First-principles data

1. Li₂EuGeS₄ (space group I4̄2m): AM05 total magnetic moment per atom 0.9 μB/atom
2. strontium metatantalate (SrTa₂O₆) (space group Pnma), with r2SCAN cell and atomic positions: PBE0 calculated Eg (direct) 5.62 eV [lab value: band gap 4.4 eV (orthorhombic)]
3. PbCl2-type ThS2 (space group Pnma): OFR2 lattice parameter a 7.222 Å, lattice parameter b 4.252 Å, c lattice constant 8.585 Å [lab value: a = 7.263, b = 4.267, c = 8.617 Å (diffraction, on the paper's own axes)]
4. Zr5Pb3 (space group P63/mcm): HSEsol V/N 23 Å3/atom [lab value: volume 23.04 Å³/atom (diffraction)]
5. C15 LuFe₂: DFT (LDA) total magnetic moment per atom 0.8 μB/atom [lab value: saturation moment per atom 0.99 μB (C15)]
6. B2 HfCo (space group Pm-3m): HSEsol total magnetic moment per atom 0.5 μB/atom
7. chalcopyrite ZnGeP2 (space group I-42d), on the r2SCAN structure: HISS calculated Eg (direct) 2.32 eV [lab value: smallest direct gap 2.34 eV (300 K, reflectance spectra)]
8. sillenite Bi₁₂GeO₂₀: PBE+D3 ε∞ 6.37
9. K₃Cu₃Th₂S₇ (space group Cmcm): HSEsol calculated Eg (direct) 2.31 eV [lab value: optical gap 2.49 eV (at an unstated temperature, by optical spectroscopy)]
10. BaLa2ZnO5 (space group I4/mcm): PBE+D3 enthalpy of formation -2.9 eV/atom
11. gadolinium hexaboride (GdB₆) (space group Pm3̄m): DFT-PBEsol bulk elastic modulus 174 GPa [lab value: bulk modulus 190 GPa (single crystal, 298 K, X-ray compression)]
12. defect chalcopyrite HgIn2Te4 (space group I-4): RPBE V/N 40 Å3/atom [lab value: volume 33.81 Å³/atom (diffraction)]
13. θ-copper dialuminide: MS2 bulk elastic modulus 111 GPa [lab value: bulk modulus 117 GPa (powder, equation of state fit)]
14. hafnium indium carbide MAX phase: RPBE vL 4.68 km s⁻¹, shear-wave speed 2.85 km s⁻¹, characteristic Debye temperature Θ 355 K [lab value: Debye temperature 330 K (211 MAX phase, calorimetric)]
15. orthorhombic iridium monosilicide: DFT-r2SCAN enthalpy of formation -0.7 eV/atom [lab value: formation enthalpy -134 kJ/mol (298 K)]
16. permingeatite (Cu₃SbSe₄): DFT-HSE06 calculated Eg (direct) 0.28 eV [lab value: band gap 0.3 eV (stannite type, 298 K)]
17. calcium pyrotantalate (Ca₂Ta₂O₇) (space group C2): r2SCAN+D3 lattice parameter a 12.682 Å, lattice parameter b 7.356 Å, c lattice constant 42.363 Å, crystallographic angle β 95.68 degrees
18. Sb₅O₇I (space group P2₁/c): r2SCAN0 calculated energy band gap 4.7 eV [lab value: optical gap 3.3 eV (2MC, single crystal, 298 K, optical absorption edge)]
19. gadolinium orthoaluminate perovskite: rev-vdW-DF2 enthalpy of formation -3.5 eV/atom [lab value: formation enthalpy -1785 kJ/mol, or -3.7001 eV/atom (perovskite, 298 K)]
20. antimony sulfide bromide (SbSBr) (space group Pnma): DFT-HSE06 lattice parameter a 8.611 Å, lattice parameter b 3.960 Å, c lattice constant 10.231 Å [lab value: a = 8.2, b = 3.95, c = 9.7 Å (diffraction, on the paper's own axes)]
21. Tl₄Ta₂S₁₁ (space group P1̄): r2SCAN0 enthalpy of formation -0.7 eV/atom
22. NiAs-type PtSn (space group P63/mmc): DFT-r2SCAN V/N 20 Å3/atom [lab value: volume 19.81 Å³/atom (diffraction)]
23. cubic perovskite rubidium trifluoromanganate: PBEsol+U (remark: of the electrons alone, at long wavelengths, on the crystal relaxed again in that) refractive index n 1.57 [lab value: refractive index 1.483]
24. LiSrBO₃ (space group P2₁/c), with r2SCAN cell and atomic positions: HISS calculated Eg (direct) 7.43 eV